Task: estimate the PBE+D3(BJ) result for NbWSe4 [#187] (remark: without LO-TO splitting).
Answer: highest optical phonon frequency at Γ 315 cm^-1

Q: What does DFT (r2SCAN) give for Mg6CdZnO8 [#12] (+2.25% strain applied along the [100] axis)?
A: The calculated minimum direct energy gap is 3.063 eV.

Task: estimate the DFT (PBE) result for ZrNbCu2 [#51].
Answer: total DOS at the Fermi energy 1.176 states/eV per atom

Task: estimate the PET-OMat-S+D3(BJ) (machine-learned potential) result for NaInTe2 [I4/mcm].
Answer: V/N 29.8 A^3/atom
As measured, it has a volume of 31.53 Å³/atom (diffraction).

Q: What does PBE+U give for MnCr4O7 [#9]?
A: The largest atomic spin magnetic moment is 4.520 μ_B.

Task: estimate the DFT (r2SCAN) result for YIn2AlO6 [#146] (uniaxially strained by +1.6% along [0001], zero transverse strain).
Answer: electron effective mass 0.32 m₀

Q: What does DFT (PBEsol) give for L12 ScAl3 [Pm-3m] (on the lattice of ScGa3) (remark: doubtful)?
A: The average Fermi velocity is 7.538 10⁵ m/s.

Task: estimate the SevenNet-0+D3(BJ) (machine-learned potential) result for Hf2ZrTiO8 [#10] (+0.5% strain applied along the [001] axis).
Answer: V/N 12.2 A^3/atom

Q: What does MACE-MPA-0 (machine-learned potential) give for wurtzite MgO [P63mc]?
A: The compression modulus is 120 GPa.
In experiments on MgO (periclase, Fm-3m), the bulk modulus is 160 GPa (isothermal).

Task: estimate the DFT (PBE) result for AlIn2GaO6 [#146] ((0001) in-plane biaxial strain of -4.5%, no out-of-plane cell relaxation).
Answer: calculated minimum direct energy gap 2.737 eV

Q: What does DFT (PBEsol) give for Si2SnGe [#115]?
A: The E_f is 0.11 eV/atom.

Task: estimate the DFT (r2SCAN) result for Cs2PbSe3 [C2/m] (on the lattice of Cs2SnSe3) (remark: doubtful).
Answer: electron effective mass 1.82 m₀